{"compound": "ScInGaNiO6", "space_group": "R3, no. 146", "method": "PET-OMat-S (machine-learned potential)", "volume [A^3/atom]": 11.2}
{"compound": "Pt2In", "space_group": "P63/mmc", "system": "+1% biaxial strain in the (0001) plane", "method": "DFT-HSE06", "volume [A^3/atom]": 17.1}
{"compound": "MgPtNiIn", "space_group": "F-43m, no. 216", "method": "DFT-PBEsol", "volume [A^3/atom]": 15.5}
{"compound": "Ge", "space_group": "C2/m", "method": "DFT (LDA)", "volume [A^3/atom]": 22.7, "observed": "Ge (Fd-3m): volume = 22.64 Å³/atom (298 K, diffraction)"}
{"compound": "InGa7Te2Se6", "space_group": "P3m1, no. 156", "system": "+2.4% biaxial strain parallel to (0001)", "method": "rev-vdW-DF2", "volume [A^3/atom]": 27.9}
{"compound": "Ba2Ag4Sn3Pb", "space_group": "P-4m2, no. 115", "method": "GAM", "volume [A^3/atom]": 30.5}
{"compound": "ScMnGe", "space_group": "P-62m, no. 189", "method": "DFT-r2SCAN", "volume [A^3/atom]": 17.5}
{"compound": "TaZn2", "space_group": "Fd-3m, no. 227", "method": "DFT-r2SCAN", "volume [A^3/atom]": 14.5}
{"compound": "C4H4Cl2HgN2O", "space_group": "P21/c, no. 14", "method": "PET-OMat-S+D3(BJ) (machine-learned potential)", "volume [A^3/atom]": 13.5, "observed": "volume = 13.60 Å³/atom (295 K, diffraction)"}
{"compound": "Ag2Ta2Se5S", "space_group": "Cm, no. 8", "system": "-1% [010] uniaxial strain", "method": "DFT-PBEsol", "volume [A^3/atom]": 20.1}
{"compound": "CuTlTe2", "space_group": "P-4m2", "method": "DFT-PBEsol", "volume [A^3/atom]": 30.7}
{"compound": "B11 TiAg", "space_group": "P4/nmm, no. 129", "system": "-0.8% [110] uniaxial strain", "method": "DFT-PBEsol", "volume [A^3/atom]": 16.6, "observed": "unstrained TiAg (P4/mmm): volume = 17.17 Å³/atom (diffraction)"}
{"compound": "CaMgPH", "space_group": "R-3m, no. 166", "system": "+1% biaxial strain parallel to (0001)", "method": "DFT-PBEsol", "volume [A^3/atom]": 18.3}
{"compound": "MnPtP", "space_group": "P4/nmm", "method": "DFT-PBEsol", "volume [A^3/atom]": 13.6}
{"compound": "MgIn2SnN4", "space_group": "Pmm2", "method": "PET-MAD-S 1.6 (machine-learned potential)", "volume [A^3/atom]": 14.1}
{"compound": "Ni2AuCuIn8", "space_group": "P422, no. 89", "method": "DFT-PBEsol", "volume [A^3/atom]": 19.1}